First-principles data

[r2SCAN] TaNbGe2 [#187]: density of states N(E) averaged over approximately E_F ± 0.2 eV = 0.852 states/eV per atom, Fermi velocity averaged over the Fermi surface = 3.887 10⁵ m/s, directionally averaged bare plasma frequency = 4.515 eV, free-carrier plasma energy in the ab plane = 3.936 eV, free-carrier plasma energy in the c direction = 5.492 eV, ρ_0λ averaged over transport directions = 11.40 10⁻¹⁶ Ω m²
[PBEsol] W3Ni [#221]: room-temperature resistivity = 14.0 uOhm cm
[PBEsol] Cu2As [#129]: crystallographic density D_x = 8.148 g/cm3, mean nearest-neighbour (NN) spacing = 2.448 Å, length of lattice vector a = 3.753 Å, c-axis length = 5.846 Å, mean distance between the arsenic site and the 9 closest atoms = 2.572 Å; vs measured: a = 3.788, c = 5.942 Å (Cu2Sb type)
[PET-OMat-S (machine-learned potential)] HfVWC2 [#160]: polycrystalline shear modulus in the Voigt-Reuss-Hill approximation = 129.5 GPa, E_VRH = 327.4 GPa, elastic modulus C11 = 416.1 GPa, elastic modulus C12 = 107.9 GPa, elastic modulus C13 = 152.6 GPa, elastic modulus C33 = 424.7 GPa
[WC] D022 niobium trialuminide: volume per atom = 15.7 Å^3/atom
[PBEsol] MgZnO2 [#115]: length of lattice vector a = 3.251 Å, c-axis length = 4.486 Å, crystallographic density D_x = 4.263 g/cm3, mean nearest-neighbour (NN) spacing = 1.972 Å
[PET-OMAD-S (machine-learned potential)] BaAlGeH [P3m1]: volume per atom = 20.8 Å^3/atom; vs measured: volume = 21.32 Å³/atom (300 K, diffraction)
[GW (G0W0 from PBE)] diamond (carbon), (001) biaxial strain, ε_∥ = +2%, ε_⊥ = 0: theoretical electronic band gap = 4.83 eV; vs measured: unstrained C (diamond, Fd-3m): band gap = 5.4 eV (298 K)
[PBEsol] VNbN2 [#187]: ρλ along the c-axis = 72.39 10⁻¹⁶ Ω m²
[PBEsol] B2NP [P-4m2], +4.5% uniaxial strain along [001]: transverse wave speed c_T in a polycrystalline solid = 8.057 km/s, Debye temperature from elastic constants = 1271 K
[PBEsol] AuCu3-type YSn3 [Pm-3m]: directionally averaged bare plasma frequency = 7.549 eV, ρ_0λ averaged over transport directions = 8.900 10⁻¹⁶ Ω m², Poisson's ratio ν_H in the Hill approximation = 0.354, v_L (polycrystal) = 3.557 km/s, transverse wave speed c_T in a polycrystalline solid = 1.693 km/s, Debye temperature from elastic constants = 193.8 K; vs measured: Debye temperature = 210 K (calorimetric)
[LAK] Y3MgTl2 [#164] (remark: doubtful: it includes the strain energy of another functional's geometry): E_f = -0.23 eV per atom
[PBE] B2 MgAg, +1.6% (110) biaxial strain: volume per atom = 18.9 Å^3/atom; vs measured: unstrained MgAg (Pm-3m): volume = 16.85 Å³/atom (diffraction)
[PBEsol] cubic zirconium oxysulfide: elastic modulus C44 = 57.54 GPa, Poisson's ratio ν_H in the Hill approximation = 0.332, v_L (polycrystal) = 6.551 km/s, transverse wave speed c_T in a polycrystalline solid = 3.289 km/s, Debye temperature from elastic constants = 442.6 K
[r2SCAN] hexagonal close-packed titanium, -2.4% (0001) biaxial strain: volume per atom = 16.8 Å^3/atom; vs measured: unstrained Ti (P63/mmc): volume = 17.66 Å³/atom (diffraction)
[LDA] wurtzite AlP [P63mc]: electron band mass = 0.32 mₑ
[PET-OMAD-S (machine-learned potential)] D022 NbPd3 [I4/mmm]: volume per atom = 15.0 Å^3/atom; vs measured: volume = 14.90 Å³/atom (diffraction)
[PET-OMAD-S (machine-learned potential)] L12 NbZn3: polycrystalline shear modulus in the Voigt-Reuss-Hill approximation = 70.91 GPa, E_VRH = 180.8 GPa, elastic modulus C11 = 205.2 GPa, elastic modulus C12 = 98.12 GPa, elastic modulus C44 = 85.60 GPa, Poisson's ratio ν_H in the Hill approximation = 0.275
[LAK] YScAlN3 [#156]: electron band mass = 0.34 mₑ
[PET-OMat-S (machine-learned potential)] NaCl (sodium chloride), -1.6% axial strain in the [110] direction: volume per atom = 22.9 Å^3/atom; vs measured: unstrained NaCl (Fm-3m): volume = 22.42 Å³/atom (295 K, diffraction)
[LDA] CsRb3I4 [#221]: E_f = -1.93 eV per atom
[SevenNet-0 (machine-learned potential)] Na2HgO2 [I4/mmm]: E_f = -1.10 eV per atom
[r2SCAN] Pt2CuAl [#123]: density of states N(E) averaged over approximately E_F ± 0.2 eV = 0.183 states/eV per atom
[r2SCAN] B2AsSb [#115]: E_f = 0.18 eV per atom